β-trimagnesium diarsenide in P$\bar{3}$m1, no. 164
functional: PET-MAD-S 1.6+D3(BJ) (machine-learned potential)
volume: 20.7 Å^3/atom
experiment: Mg3As2 (Pn-3m): volume = 22.70 Å³/atom (diffraction)

Na3LiS4 in P-6m2, -3% uniaxial strain along [0001]
functional: DFT (PBEsol)
volume: 20.1 Å^3/atom

Ge$_{2}$In$_{2}$O$_{5}$ in P$\bar{3}$m1, no. 164
functional: DFT (LDA)
volume: 13.0 Å^3/atom

ZrV3Si2Ge2 in Pm
functional: DFT (r2SCAN)
volume: 14.9 Å^3/atom

Rh in Fm-3m
functional: DFT (PBE)
volume: 14.1 Å^3/atom
experiment: volume = 13.75 Å³/atom (diffraction)

tin(IV) oxide in I4/mmm, no. 139
functional: DFT (PBEsol)
volume: 29.4 Å^3/atom
experiment: SnO2 (P42/mnm): volume = 11.91 Å³/atom (diffraction)

anti-CdI2-type tungsten hemicarbide, under biaxial strain of +0.8% in the (0001) plane
functional: MACE-MPA-0 (machine-learned potential)
volume: 12.7 Å^3/atom

GaWPt$_{2}$ in Fm$\bar{3}$m, no. 225
functional: SevenNet-0 (machine-learned potential)
volume: 16.0 Å^3/atom

Ga$_{2}$PAs in P3m1, no. 156, under biaxial strain of -1% in the (10$\bar{1}$0) plane
functional: r²SCAN+D3(BJ)
volume: 20.9 Å^3/atom

Cd$_{4}$SeS$_{3}$ in P$\bar{4}$3m, no. 215
functional: r²SCAN+rVV10
volume: 25.9 Å^3/atom

Ge$_{2}$BiSbSe$_{5}$ in R3m, no. 160, under biaxial strain of +1% in the (0001) plane
functional: rev-vdW-DF2
volume: 26.5 Å^3/atom

TiTa4VC4 in C2/m, +1% biaxial strain in the (001) plane
functional: DFT (PBEsol)
volume: 12.1 Å^3/atom

MgZrO3 in I4/mcm
functional: CHGNet 0.3.0 (machine-learned potential)
volume: 12.8 Å^3/atom

cadmium(II) telluride in P6$_{4}$22, no. 181
functional: revPBE
volume: 33.5 Å^3/atom
experiment: CdTe (F-43m): volume = 34.01 Å³/atom (diffraction)

Pb$_{3}$GeTe$_{4}$ in P4/mmm, no. 123
functional: DFT (r2SCAN)
volume: 33.0 Å^3/atom

In5AlN4P2 in Cm
functional: MACE-MPA-0+D3(BJ) (machine-learned potential)
volume: 17.2 Å^3/atom